First-principles data

RbSr3Cu11AuO16 (Imm2) / r²SCANh (remark: the magnetic order is undecided) / net moment 0.03 μB/atom
Pb12Ti11TcO35F (Fmm2) / HSEsol / energy of formation -2.37 eV/atom
Ga2Te3 (Pnnm, no. 58) / r²SCAN+rVV10 / net moment 0.00 μB/atom
LiIr (P-6m2, no. 187), (0001) surface plane / r²SCAN+rVV10 / work function 2.49 eV
MgSi2O5 (Ima2, no. 46) / HSEsol / net moment 0.00 μB/atom
Na5VWS8 (P-4, no. 81) / DFT (r2SCAN) / density 2.80 g/cm³ / energy above competing phases 24 meV/atom / cohesive energy 3.88 eV/atom
half-Heusler ScPtSb (F-43m), neutral Sc vacancy / DFT (r2SCAN) / change of the net moment by a vacancy 0.00 μB
AgAl5S8 (Pmma, no. 51) / hybrid DFT (HSE06) / calculated band gap 2.49 eV
LaGdSiO5 (P21/c, no. 14) / a calculation of Ce³⁺'s light (r²SCAN+U ΔSCF and a learned potential's force constants) / width of each of Ce³⁺'s two emission bands at 300 K 350 meV
InGeSe (R-3m, no. 166) / r²SCAN+rVV10 / density 5.41 g/cm³ / energy above competing phases 6 meV/atom / cohesive energy 3.57 eV/atom
La4Si4O13 (P21, no. 4), (10-4) surface plane / DFT (r2SCAN) / surface energy 1.03 J/m2
Ni15AlO16 (P4/mmm) / r²SCAN+U / energy of formation -1.32 eV/atom
LaHfTaW2MoS10 (P21/m) / hybrid DFT (HSE06) / calculated band gap 1.13 eV
olivine LiFeAsO4 (Pnma, no. 62) / r²SCAN+U / net moment 0.00 μB/atom
SnGe2Si2 (C2/m, no. 12) / r²SCAN+rVV10 / density 4.54 g/cm³ / energy above competing phases 75 meV/atom / cohesive energy 4.17 eV/atom
Mg4W3TeO16 (P2, no. 3) / hybrid DFT (HSE06) / density 6.52 g/cm³ / energy above competing phases 1 meV/atom
Hf6Pd16Ge7 (Fm-3m, no. 225) / DFT (LDA) / shear modulus 70 GPa / Young's modulus 189 GPa
CsZr3CoP2S2 (R-3m, no. 166) / DFT (r2SCAN) / calculated band gap 0.00 eV
Ce4IrO9 (Fmmm) / DFT (r2SCAN) / energy of formation -3.20 eV/atom
LaInSb (P4/nmm, no. 129), no spin / r²SCAN+rVV10 / energy of formation -0.97 eV/atom
Sr2FeO4 (I4/mmm), (001) surface / DFT (r2SCAN) / adsorption energy of whole H2 in r2SCAN -0.08 eV
Bi2HgO2S2 (P-4m2) / DFT (r2SCAN) / net moment 0.00 μB/atom
AgCdF3 (Pnma) / DFT (r2SCAN) / density 6.25 g/cm³ / energy above competing phases 35 meV/atom / cohesive energy 3.24 eV/atom
Pr2Ti2O7 (Fd-3m, no. 227) / DFT (r2SCAN) (remark: 4f moments left out) / net moment 0.00 μB/atom